rock salt BaO (No. 225) | PBE | elastic constant C44: 35.66 GPa | ν_H: 0.279 | polycrystalline longitudinal elastic wave velocity v_l: 4.493 km/s | transverse elastic wave velocity in the polycrystal: 2.487 km/s | elastic Debye temperature θ_D: 295.0 K; vs observed: C44 = 35.5 GPa (single crystal, 293 K, ultrasonic), Poisson's ratio = 0.297 (isotropic average of measured elastic constants), longitudinal speed of sound = 4.523 km/s (rock salt, 298 K, adiabatic, Hill average of single-crystal constants, ultrasonic pulse), transverse speed of sound = 2.473 km/s (rock salt, 280 K, adiabatic, Hill average of single-crystal constants, ultrasonic pulse), Debye temperature = 297 K (rock salt, 296 K, from elastic constants, Hill average of single-crystal constants)
zinc blende CdS | PBE | elastic constant C44: 25.58 GPa | ν_H: 0.354 | polycrystalline longitudinal elastic wave velocity v_l: 4.090 km/s | transverse elastic wave velocity in the polycrystal: 1.946 km/s | elastic Debye temperature θ_D: 219.6 K; vs observed: CdS (P63mc): longitudinal speed of sound = 4.25 km/s (single crystal, low temperature, resonant Brillouin scattering); CdS (hexagonal, P63mc): Poisson's ratio = 0.38 (293 K, polycrystal average from single-crystal data); CdS (wurtzite, P63mc): transverse speed of sound = 1.84 km/s, Debye temperature = 215 K (calorimetric, low-temperature limit)
wurtzite CdO | PBEsol | elastic constant C44: 17.86 GPa | ν_H: 0.425 | polycrystalline longitudinal elastic wave velocity v_l: 4.360 km/s | transverse elastic wave velocity in the polycrystal: 1.577 km/s | elastic Debye temperature θ_D: 210.3 K; vs observed: CdO (NaCl structure, Fm-3m): Debye temperature = 255 K (diffraction, neutral-atom scattering factors, X-ray Debye-Waller factors)
Pb2SnSTe2 (P-3m1) | LDA | elastic constant C44: 52.76 GPa | ν_H: 0.245 | polycrystalline longitudinal elastic wave velocity v_l: 3.522 km/s | transverse elastic wave velocity in the polycrystal: 2.047 km/s | elastic Debye temperature θ_D: 220.4 K
rock salt LaTe (No. 225) | PBE | elastic constant C44: 6.79 GPa | ν_H: 0.343
TiTaWAl5 (No. 123) | PET-OMAD-S (machine-learned potential) | elastic constant C44: 87.36 GPa | ν_H: 0.272
RuIrCuAl (No. 99) | PET-OMat-S (machine-learned potential) | elastic constant C44: 153.1 GPa | ν_H: 0.323 | polycrystalline longitudinal elastic wave velocity v_l: 5.037 km/s | transverse elastic wave velocity in the polycrystal: 2.576 km/s | elastic Debye temperature θ_D: 361.3 K
MgGeO3 (No. 167) | MACE-MPA-0+D3(BJ) (machine-learned potential) | elastic constant C44: 52.99 GPa | ν_H: 0.268 | polycrystalline longitudinal elastic wave velocity v_l: 6.737 km/s | transverse elastic wave velocity in the polycrystal: 3.792 km/s | elastic Debye temperature θ_D: 564.4 K; vs observed: MgGeO3 (ilmenite structure, R-3): longitudinal speed of sound = 7.97 km/s (polycrystal), transverse speed of sound = 4.21 km/s (polycrystal)
Al2NP (No. 156) | PBEsol | elastic constant C44: 48.98 GPa | ν_H: 0.295 | empirically estimated Vickers hardness: 8.367 GPa | polycrystalline longitudinal elastic wave velocity v_l: 8.327 km/s | transverse elastic wave velocity in the polycrystal: 4.490 km/s | elastic Debye temperature θ_D: 605.8 K
RbN2 (No. 139), lattice fixed to that of RbO2 | PBE+D3 | elastic constant C44: 3.56 GPa
W2MoN3 (No. 187) | PET-MAD-S 1.6 (machine-learned potential) | elastic constant C44: 81.35 GPa | ν_H: 0.332 | polycrystalline longitudinal elastic wave velocity v_l: 5.899 km/s | transverse elastic wave velocity in the polycrystal: 2.956 km/s | elastic Debye temperature θ_D: 456.4 K
HfSnTe4 (No. 82) | PBEsol | elastic constant C44: 9.35 GPa | ν_H: 0.309 | polycrystalline longitudinal elastic wave velocity v_l: 1.948 km/s | transverse elastic wave velocity in the polycrystal: 1.024 km/s | elastic Debye temperature θ_D: 103.2 K
InB2N3 (No. 156) | PET-OMAD-S (machine-learned potential) | elastic constant C44: 108.5 GPa | ν_H: 0.282 | polycrystalline longitudinal elastic wave velocity v_l: 8.135 km/s | transverse elastic wave velocity in the polycrystal: 4.480 km/s | elastic Debye temperature θ_D: 722.8 K
CsCl-type LaIn (Pm-3m) | LDA | elastic constant C44: 41.44 GPa | ν_H: 0.338
AgAl3 (No. 123) | PET-OMAD-S (machine-learned potential) | elastic constant C44: 30.24 GPa | ν_H: 0.329 | polycrystalline longitudinal elastic wave velocity v_l: 5.304 km/s | transverse elastic wave velocity in the polycrystal: 2.678 km/s | elastic Debye temperature θ_D: 353.7 K
In2AlSb2As (No. 119) | PET-OMAD-S (machine-learned potential) | elastic constant C44: 31.49 GPa | ν_H: 0.286 | empirically estimated Vickers hardness: 3.663 GPa | polycrystalline longitudinal elastic wave velocity v_l: 3.939 km/s | transverse elastic wave velocity in the polycrystal: 2.157 km/s | elastic Debye temperature θ_D: 229.1 K
TaWMo2 (No. 225) | PBEsol | elastic constant C44: 105.5 GPa | direction-averaged Drude plasma frequency: 7.613 eV | ρ_0λ averaged over transport directions: 7.322 10⁻¹⁶ Ω m² | ν_H: 0.304 | polycrystalline longitudinal elastic wave velocity v_l: 5.505 km/s | transverse elastic wave velocity in the polycrystal: 2.920 km/s
TiMoCo6 (P-6m2) | SevenNet-l3i5 (machine-learned potential) | elastic constant C44: 55.69 GPa | ν_H: 0.372 | polycrystalline longitudinal elastic wave velocity v_l: 5.695 km/s | transverse elastic wave velocity in the polycrystal: 2.571 km/s | elastic Debye temperature θ_D: 382.2 K
HfNiGe (No. 216) | PBE | elastic constant C44: 84.89 GPa | ν_H: 0.260 | polycrystalline longitudinal elastic wave velocity v_l: 4.981 km/s | transverse elastic wave velocity in the polycrystal: 2.838 km/s | elastic Debye temperature θ_D: 366.0 K
NbCu2Al (No. 225) | LDA | elastic constant C44: 76.11 GPa | ν_H: 0.386 | polycrystalline longitudinal elastic wave velocity v_l: 5.572 km/s | transverse elastic wave velocity in the polycrystal: 2.404 km/s | elastic Debye temperature θ_D: 340.4 K
TaWGe4 (No. 123) | MACE-MPA-0 (machine-learned potential) | elastic constant C44: 109.6 GPa | ν_H: 0.239 | polycrystalline longitudinal elastic wave velocity v_l: 5.230 km/s | transverse elastic wave velocity in the polycrystal: 3.063 km/s | elastic Debye temperature θ_D: 401.4 K
rock salt MgS (No. 225), pressurized to 15 GPa | PBE | elastic constant C44: 62.38 GPa | ν_H: 0.256 | polycrystalline longitudinal elastic wave velocity v_l: 8.741 km/s | transverse elastic wave velocity in the polycrystal: 5.007 km/s | elastic Debye temperature θ_D: 665.9 K
InGa2As3 (No. 119) | PBEsol | elastic constant C44: 44.94 GPa | ν_H: 0.266 | empirically estimated Vickers hardness: 5.313 GPa | polycrystalline longitudinal elastic wave velocity v_l: 4.511 km/s | transverse elastic wave velocity in the polycrystal: 2.549 km/s | elastic Debye temperature θ_D: 290.7 K
CdSnF6 (No. 148) | PET-OMAD-S (machine-learned potential) | elastic constant C44: 26.75 GPa | ν_H: 0.126 | polycrystalline longitudinal elastic wave velocity v_l: 2.737 km/s | transverse elastic wave velocity in the polycrystal: 1.790 km/s | elastic Debye temperature θ_D: 233.7 K